According to PBE, CuPt-ordered Ga2PAs (R3m) (+1.5% uniaxial strain along [11-20], other dimensions held) has a calculated electronic band gap of 0.59 eV. When unstrained GaP0.5As0.5 (alloy, F-43m) is measured, the band gap is 2.05 eV.

At the AM05 level, VTaO5 (P21/m) ([100]–[010] shear strain: +6.75%) shows a calculated electronic band gap of 1.46 eV.

At the HSE06@PBE level, hexagonal H2CdO2 (-2.4% biaxial (0001) strain at constant perpendicular cell length) shows a calculated electronic band gap of 3.33 eV. When H2CdO2 (P-3m1) is measured, the band gap is 4.45 eV (nanostructure, 40 nm, optical absorption).

At the PBEsol+D3 level, ZnSiCl6 (R-3) shows a calculated electronic band gap of 2.04 eV.

At the LDA level, scandium aluminate (R32) shows a calculated electronic band gap of 4.30 eV.

According to optB88-vdW, MoTaS4 (C2/m) has a calculated electronic band gap of 0.00 eV.

At the PBE0 level, GeSnO4 (Cmmm) shows a calculated electronic band gap of 3.19 eV.

At the HSE06@PBE level, Ge4SSe3 (Pm) (under biaxial strain of -2.4% in the (001) plane) shows a calculated electronic band gap of 0.76 eV. Experimentally, GeS0.25Se0.75 (alloy, Pnma) has a band gap of 1.27 eV (nanostructure, diffuse reflectance).